{"compound": "AgSbSn", "space_group": "Pmc21", "method": "TM", "remark": "doubtful: it includes the strain energy of another functional's geometry", "enthalpy of formation [eV atom⁻¹]": 0.02}
{"compound": "ZrIr2Fe", "space_group": "P4/mmm", "method": "MS-B86bl", "electronic DOS in a window of about ±0.4 eV centered on the Fermi energy [states/eV per atom]": 0.775, "spin polarisation near the Fermi level [%]": -16.18, "highest spin moment of any atom [Bohr magnetons]": 1.966}
{"compound": "LaLu2NO2", "space_group": "P-3m1, #164", "method": "DFT (PBEsol)", "elastic stiffness constant C33 [GPa]": 269.5, "elastic stiffness constant C44 [GPa]": 124.9, "directionally averaged bare plasma frequency [eV]": 3.872, "intraband plasma energy for polarisation parallel to the basal plane [eV]": 4.097, "free-carrier plasma energy in the c direction [eV]": 3.376, "product of resistivity and electron mean free path, averaged over directions [10⁻¹⁶ Ω m²]": 24.02}
{"compound": "Na2SnTeO6", "space_group": "R-3, #148", "method": "DFT (PBEsol)", "static dielectric constant κ": 26.5}
{"compound": "Al2Y", "space_group": "I4/mmm, #139", "system": "cell parameters taken from Mg2Y", "method": "DFT (LDA)", "electronic DOS in a window of about ±0.2 eV centered on the Fermi energy [states/eV per atom]": 0.898, "Fermi-surface average of vF [10⁵ m/s]": 4.935}
{"compound": "Ba2SnGeO6", "space_group": "P21", "method": "DFT (LDA)", "me* [m_e]": 0.42}
{"compound": "SrCu2SiS4", "space_group": "I-42m, #121", "method": "r²SCAN+D3(BJ)-ATM", "cell volume per atom [A^3/atom]": 19.4}
{"compound": "GeBi4Te7", "space_group": "P-3m1, #164", "system": "-3% biaxial strain parallel to (0001)", "method": "r²SCAN+rVV10", "lowest Γ-point phonon frequency excluding acoustic modes (imaginary reported as negative) [cm-1]": 12.91}
{"compound": "CaSe2", "space_group": "Cmcm, #63", "method": "DFT (r2SCAN)", "electronic DOS in a window of about ±0.2 eV centered on the Fermi energy [states/eV per atom]": 0.436}
{"compound": "SrRuO3", "space_group": "I4/mcm, #140", "system": "+0.5% biaxial strain parallel to (110)", "experimental value": "unstrained SrRuO3 (perovskite): saturation moment per atom = 0.32 μB (approximate, ground state)", "method": "DFT (PBEsol)", "magnetization M [μB/atom]": 0.33}
{"compound": "CsLiSeO4", "space_group": "F-43m, #216", "method": "DSH", "calculated band-gap energy [eV]": 9.18}
{"compound": "RbScMnCl6", "space_group": "P312, #149", "method": "DFT (PBEsol)", "lowest Γ-point phonon frequency excluding acoustic modes (imaginary reported as negative) [cm-1]": 52.81}
{"compound": "YMo5", "space_group": "P4/mmm", "system": "on the lattice of ScMo5", "method": "DFT (PBEsol)", "electronic DOS in a window of about ±0.2 eV centered on the Fermi energy [states/eV per atom]": 0.738, "directionally averaged bare plasma frequency [eV]": 6.196, "intraband plasma energy for polarisation parallel to the basal plane [eV]": 6.813, "free-carrier plasma energy in the c direction [eV]": 4.724, "product of resistivity and electron mean free path, averaged over directions [10⁻¹⁶ Ω m²]": 7.808, "bulk resistivity × MFP, basal plane [10⁻¹⁶ Ω m²]": 6.408}
{"compound": "YFCl2", "space_group": "P63/mmc", "system": "on the lattice of YFBr2", "method": "rVV10", "calculated band-gap energy [eV]": 4.36}
{"compound": "RhPtNiAl3", "space_group": "P3m1", "system": "-4.5% biaxial strain in the (0001) plane", "method": "DFT (r2SCAN)", "out-of-plane strain normal to (0001) [%]": 4.508}
{"compound": "ordered GaP0.75As0.25", "space_group": "P3m1, #156", "system": "+0.5% biaxial strain parallel to (11-20)", "method": "DFT (r2SCAN)", "lowest Γ-point phonon frequency excluding acoustic modes (imaginary reported as negative) [cm-1]": 59.45, "direction-averaged optical dielectric constant": 9.636, "direction-averaged n(0)": 3.104}
{"compound": "cubic antiperovskite Ca3GeO", "space_group": "Pm-3m, #221", "system": "pressurized to 8 GPa", "experimental value": "Ca3GeO (Imma): optical gap = 0.8 eV (from a Tauc plot for a direct gap, at room temperature, by diffuse reflectance, on a pressed powder)", "method": "hybrid DFT (HSE06)", "calculated minimum direct band gap [eV]": 0.365}
{"compound": "B19 WIr", "space_group": "Pmma, #51", "system": "+0.75% biaxial strain parallel to (100)", "experimental value": "unstrained WIr (Pmma): volume = 14.78 Å³/atom (diffraction)", "method": "MS1", "cell volume per atom [A^3/atom]": 14.8}
{"compound": "SrCuSn", "space_group": "P6_3/mmc, #194", "method": "DFT (r2SCAN)", "bulk modulus K [GPa]": 49}
{"compound": "WNi4", "space_group": "I4/mmm, #139", "system": "cell parameters taken from WRh4", "method": "LAK", "calculated band-gap energy [eV]": 0.00}
{"compound": "rutile VO2", "space_group": "P4_2/mnm, #136", "system": "cell parameters taken from CrO2", "method": "DFT (r2SCAN)", "average nearest-neighbor distance ⟨dNN⟩ [Å]": 1.888, "⟨d⟩ from the V site to its 6 NNs [Å]": 1.903}
{"compound": "rutile-type ZrO2", "space_group": "P4_2/mnm, #136", "system": "+2% biaxial strain parallel to (001)", "experimental value": "unstrained ZrO2 (phase not stated): density = 6.1 g/cm³ (ceramic, hot isostatically pressed)", "method": "DFT (r2SCAN)", "a-axis length [Å]": 4.967, "unit cell dimension c [Å]": 3.221, "density ρ [g/cm3]": 5.149, "average nearest-neighbor distance ⟨dNN⟩ [Å]": 2.111, "d_min(O–first shell) [Å]": 2.111, "maximum first-shell O–neighbour separation r_max [Å]": 2.147}
{"compound": "Li3Y2ScS3Te3", "space_group": "P31m, #157", "method": "DFT (r2SCAN)", "remark": "doubtful", "me* [m_e]": 1.29}
{"compound": "Mo6B2Ge", "space_group": "P312, #149", "method": "PET-MAD-S 1.6 (machine-learned potential)", "bulk modulus K [GPa]": 228}
{"compound": "RbCu2VS4", "space_group": "Ama2, #40", "system": "+2.25% shear deformation between [100] and [010]", "method": "hybrid DFT (HSE06)", "remark": "doubtful: a label or description may not fit the structure that was computed", "maximum first-shell Rb–neighbour separation r_max [Å]": 4.374}
{"compound": "LaGaSe2", "space_group": "R-3m, #166", "method": "hybrid DFT (HSE06)", "calculated band-gap energy [eV]": 1.61}
{"compound": "GeV2C2Sn", "space_group": "P3m1, #156", "method": "DFT (r2SCAN)", "cell volume per atom [A^3/atom]": 16.0}
{"compound": "MgCoGe", "space_group": "P4/nmm", "method": "optPBE-vdW", "lowest Γ-point phonon frequency excluding acoustic modes (imaginary reported as negative) [cm-1]": 136.6}
{"compound": "KNa2VO4", "space_group": "I-42m, #121", "system": "pressurized to 7.5 GPa", "method": "LDA+U", "cell volume per atom [A^3/atom]": 12.5}
{"compound": "WReS3Te", "space_group": "P3m1, #156", "method": "r²SCAN+D3(BJ)", "remark": "without LO-TO splitting", "maximum zone-center phonon frequency (no LO-TO splitting) [cm-1]": 433}
{"compound": "Pt3Se6S2", "space_group": "P1, #1", "method": "DFT (PBEsol)", "electronic DOS in a window of about ±0.4 eV centered on the Fermi energy [states/eV per atom]": 0.470, "VRH shear modulus G [GPa]": 40.89, "Hill Young's modulus EH [GPa]": 101.6, "highest zone-center phonon frequency of the computed cell [cm-1]": 313.0, "Poisson's ratio (Hill)": 0.243, "longitudinal wave velocity of the polycrystalline aggregate [km s⁻¹]": 3.693}
{"compound": "NaCu3Se2", "space_group": "P-3m1, #164", "method": "PET-OMAD-S (machine-learned potential)", "cell volume per atom [A^3/atom]": 21.8}